Simulation summary

SrCaPb2TeSeS2 in Pm was studied in LDA, where its cell volume per atom equals 27 Å³ per atom. Cs2GaF5 in P4/mmm was studied in PBEsol, where its cell volume per atom equals 21 Å³ per atom. Within PBEsol, orthorhombic Al3B2As5 in Imm2 (remark: doubtful) is found to have a static εr of 12. rhombohedral InHCl2 in R-3m was studied in DD-r²SCANH+SOC, where its calculated energy band gap equals 5.0 eV. Within r2SCAN, tetragonal YGaO2Se in P4mm is found to have an electron band mass of 0.23 m_e. Within r2SCAN, tetragonal SrCaMo2O8 in I-4 is found to have a mass density of 4.473 g/cc, an average nearest-neighbor distance of 1.902 angstrom, a unit-cell parameter a of 5.332 angstrom, a lattice constant c of 11.69 angstrom, a mean bond length at the Ca site for 8-fold coordination of 2.500 angstrom and a mean bond length at the Sr site for 8-fold coordination of 2.562 angstrom. TaNbCo4Al6 in I4/mmm (+1% biaxial strain in the (100) plane) was studied in optB88-vdW, where its density of states within about 0.4 eV of the Fermi energy equals 0.528 states/eV per atom. rhombohedral CsErS2 in R-3m (-1.2% biaxial strain in the (0001) plane) was studied in r²SCAN0, where its calculated energy band gap equals 3.8 eV. In experiments on TaS2 (2H, P63/mmc), the highest zone-centre phonon is 404 cm⁻¹ (single crystal, 300 K, Raman spectroscopy). Within LDA, TaS2 in R-3m (remark: without LO-TO splitting) is found to have a highest optical phonon frequency at Γ of 378 cm^-1. Within PET-OMAD-S (machine-learned potential), trigonal Ni2In3 in P-3m1 (+2% biaxial strain in the (11-20) plane) is found to have a strain energy per atom of 7.403 meV per atom and an average in-plane stress (tensile positive) of 3.266 GPa. CdHOBr in P63mc (+1.5% biaxial strain in the (0001) plane) was studied in PBEsol, where its static εr equals 10. tetragonal Na2ZnSiS4 in I-4 was studied in DD-r²SCANH, where its calculated minimum direct band gap equals 5.434 eV. Within r2SCAN, hexagonal KBaSb in P63/mmc is found to have an electron band mass of 0.32 m_e. Within r2SCAN, trigonal KTlS in P3m1 is found to have a unit-cell parameter a of 4.253 angstrom, a lattice constant c of 6.133 angstrom, a mass density of 4.763 g/cc and an average nearest-neighbor distance of 2.926 angstrom. When NaAgC2 (P4/mmm) is measured, the highest zone-centre phonon is 1965 cm⁻¹ (powder, Raman). Within PET-MAD-S 1.6 (machine-learned potential), tetragonal NaAgC2 in P4/mmm (remark: without LO-TO splitting) is found to have a highest optical phonon frequency at Γ of 2018 cm^-1. Within PBEsol, ScGeS in P4/nmm is found to have a compression modulus of 94 GPa. tetragonal barium trisulfide in P-421m was studied in PET-OMat-S (machine-learned potential), where its directionally averaged lattice thermal conductivity κL at 300 K equals 1.019 W/m·K, its lattice thermal conductivity κ⊥ (normal to c) at 300 K equals 0.982 W/m·K, its c-axis lattice thermal conductivity at 300 K equals 1.091 W/m·K and its directionally averaged lattice thermal conductivity at 300 K without isotope scattering equals 1.020 W/m·K. NiCu3In2 in P-3m1 (+2.4% biaxial strain in the (10-10) plane) was studied in r2SCAN, where its density of states within about 0.2 eV of the Fermi energy equals 0.306 states/eV per atom and its average in-plane stress (tensile positive) equals 3.338 GPa. Within r2SCAN, cubic HfCu3S4 in P-43m (remark: doubtful) is found to have a bulk resistivity at room temperature of 141 μΩ·cm. Within HSE06, K2NbRuO6 in Fm-3m (remark: doubtful: it includes the strain energy of another functional's geometry) is found to have a ΔHf of -1.8 eV per atom. orthorhombic Pb7ZnTe8 in Pmmm was studied in PET-OMAD-S (machine-learned potential) (remark: without LO-TO splitting), where its highest optical phonon frequency at Γ equals 130 cm^-1. Within HSE06+D3(BJ), trigonal Hf5S3Se5Te2 in P3m1 (+3% biaxial strain in the (0001) plane) is found to have a calculated energy band gap of 0.4 eV. Within SCAN, cubic TiMnRhSn in F-43m is found to have a cell volume per atom of 15 Å³ per atom. Within MACE-MPA-0 (machine-learned potential), cubic In4As3Bi in P-43m is found to have a cell volume per atom of 32 Å³ per atom. YIn4GaN6 in C2/m (on the lattice of ScIn4GaN6) was studied in optPBE-vdW, where its calculated energy band gap equals 0.5 eV. Ba10CaLa in I4/mmm (+2% biaxial strain in the (100) plane, other dimensions held) was studied in MACE-MPA-0 (machine-learned potential) (remark: without LO-TO splitting), where its highest optical phonon frequency at Γ equals 106 cm^-1. tetragonal Mn2FeCoAl8 in I4/mmm was studied in AM05, where its cell volume per atom equals 13 Å³ per atom. AuGaO2 in P63/mmc was studied in LDA, where its cell volume per atom equals 12 Å³ per atom. HfZr2Ag in P4/mmm was studied in PET-OMat-S (machine-learned potential), where its min. optical phonon freq. at Γ (imag. as negative) equals 83.05 cm^-1. Experimentally, Cs2LiInCl6 (R-3m) has a volume of 28.02 Å³/atom (diffraction). Within r²SCAN-L, Cs2LiInCl6 in P-3m1 is found to have a cell volume per atom of 28 Å³ per atom. Within PBEsol, monoclinic Ba3SrAu2O4Cl2 in Cm is found to have a harmonic mean of the directional hole effective masses of 4.751 m_e, a Voigt–Reuss–Hill shear modulus of 14.84 GPa, a VRH-averaged elastic modulus E of 40.37 GPa, a νH of 0.360 and a polycrystalline P-wave velocity of 3.402 km/s. Within HSE06, orthorhombic Nb5W in Cmmm is found to have a density of states within about 0.4 eV of the Fermi energy of 0.958 states/eV per atom.